crystal & space group & case & experimental value & functional & remark & average volume per atom [Å³ per atom] \\
\hline
cadmium(II) telluride & - & - & volume 34.01 Å³/atom (diffraction) & MS2 & - & 34.2 \\
alpha-germanium(II) telluride & - & P = 4.5 GPa & GeTe (Fm-3m) at ambient pressure: volume 27.16 Å³/atom (diffraction) & PET-OMAD-S (machine-learned potential) & doubtful & 23.8 \\
ordered ZnS0.5Te0.5 & R3m, No. 160 & (0001)-plane biaxial strain: +2.25% & - & MACE-MPA-0+D3(BJ) (machine-learned potential) & - & 24.4 \\
ordered Hf0.5Zr0.25Ti0.25N & I-4m2, No. 119 & - & - & r2SCAN & - & 11.3 \\